BSb (boron antimonide), free-standing 2D crystal / PW91 / ionization potential (IP) 4.44 eV
monoclinic CdSnO3 (cadmium metastannate) (C2/m) / MACE-MPA-0+D3(BJ) (machine-learned potential) / formation energy -1.58 eV atom⁻¹
rock-salt CsBr (Fm-3m), (001) surface, 14.4 Å film / revPBE+D3(BJ) / computed Eg (direct) 4.466 eV [lab value: bulk CsBr (Pm-3m): band gap = 7.3 eV]
monoclinic HfGeZrTiO8 (Pm), nitrogen substituting for oxygen (N_O) (next to 1 Hf and 2 Ti), 6.25% N doping / GGA-PBEsol / computed largest eigenvalue gap in the neighborhood of the Fermi level 1.035 eV / computed occupied-unoccupied gap 0.479 eV
Ga4AlP5 (Imm2), (100) surface, 3.9 Å film / PBE+D4 (remark: doubtful: it includes the strain energy of another functional's geometry) / E_surf 0.90 J m⁻²
zinc-blende SiGe, tin substituting for silicon (Sn_Si), substituted fraction x = 1/16 / SevenNet-0 (machine-learned potential) / ΔE_sub 0.20 eV
ZrNbN2 (P-6m2), (11-20) surface, 9.2 Å film / GGA-PBE / N(E) within ~0.2 eV of EF 0.564 states/eV per atom
rhombohedral NaMoO2 (R-3m) / r²SCAN / V/N 10.3 Å^3/atom
tetragonal V2MnFe(110) surface (P4/mmm), 4.0 Å thin film / MACE-MPA-0 (machine-learned potential) / E_surf 2.42 J m⁻²
Zn6SeTe5 (P3m1), neutral Te vacancy (site 1 of 5), 36-atom cell / HSE06@PBE / computed largest eigenvalue gap in the neighborhood of the Fermi level 1.439 eV / computed occupied-unoccupied gap 1.439 eV
Pt3S2Se4 (Cm), (010) surface, 3.7 Å film / LDA / mean distance to the closest neighbouring atom 2.284 Å / film thickness measured between the outermost atomic centers 3.455 Å / minimum distance between any two atoms 2.245 Å
rock-salt lanthanum monoarsenide (Fm-3m) / r²SCAN / formation energy -1.85 eV atom⁻¹ [lab value: formation enthalpy = -73 kcal/mol (NaCl structure)]